{"formula": "AuAlSnSe4", "sg": "P1", "xc": "r²SCAN", "remark": "doubtful: it includes the strain energy of another functional's geometry", "formation energy [eV/atom]": -0.46}
{"formula": "Pd", "xc": "EAM (force field)", "shear modulus (Hill average) [GPa]": 49.39, "Young's modulus (Hill average) [GPa]": 136.6, "elastic constant C11 [GPa]": 232.8, "elastic constant C12 [GPa]": 175.7, "elastic constant C44 [GPa]": 71.31, "Poisson's ratio (Hill average)": 0.383, "experiment": "shear modulus = 43 GPa (polycrystal, 298 K, coarse-grained, ultrasonic), Young's modulus = 117 GPa (99.5% purity), C11 = 227.1 GPa (fcc, 298 K), C12 = 176 GPa (single crystal, 300 K), C44 = 71.73 GPa (fcc, single crystal, 300 K, adiabatic), Poisson's ratio = 0.394 (fcc, 298 K, annealed)"}
{"formula": "In4CdS3", "sg": "P2/c", "xc": "vdW-DF-cx", "computed band gap [eV]": 0.00}
{"formula": "TiCoCu4", "sg": "F-43m", "xc": "PBEsol", "density of states within about 0.2 eV of the Fermi level [states/eV per atom]": 0.898, "spin polarisation near the Fermi level [%]": -27.97, "largest spin moment on one atom [μB]": 0.935}
{"formula": "Sr2Pt3LiAs4", "sg": "P-4m2", "xc": "PBEsol", "bulk modulus [GPa]": 97}
{"formula": "UAsTe", "sg": "P4/nmm", "case": "+4.5% biaxial strain in the (001) plane", "xc": "HISS", "remark": "doubtful: the run may have ended in a false, metastable or unconverged electronic or spin state", "density of states within about 0.2 eV of the Fermi level [states/eV per atom]": 0.269, "spin polarisation near the Fermi level [%]": 40.13, "largest spin moment on one atom [μB]": 2.035, "energy relative to the unstrained cell [meV/atom]": 64.58, "mean in-plane stress, positive in tension [GPa]": 5.498, "experiment": "unstrained UAsTe (I4/mmm): ordered moment = 1.29 μB (for U, neutron diffraction)"}
{"formula": "CaWAs3", "sg": "C2/m", "xc": "PET-OMAD-S (machine-learned potential)", "remark": "without LO-TO splitting", "highest zone-center phonon frequency [cm-1]": 299}
{"formula": "Sr2Sc2O5", "sg": "Pbam", "case": "at 6 GPa", "xc": "SevenNet-0 (machine-learned potential)", "volume [Å³/atom]": 13.9}
{"formula": "Fe3CoMn2", "sg": "C2/m", "case": "(001) biaxial strain, ε∥ = +1.6%, ε⊥ = 0", "xc": "HSEsol", "net magnetic moment [μB/atom]": 2.93}
{"formula": "TiCu5", "sg": "F-43m", "case": "uniaxial strain ε = +1% along [110]", "xc": "HISS", "computed band gap [eV]": 0.00}
{"formula": "AsSb", "sg": "Fm-3m", "xc": "RPA@r2SCAN", "energy relative to the C2/m structure [meV/atom]": 83.85}
{"formula": "Mn2CuC", "sg": "R-3m", "case": "constrained to the Mn2ZnC lattice", "xc": "mBEEF", "net magnetic moment [μB/atom]": 1.40}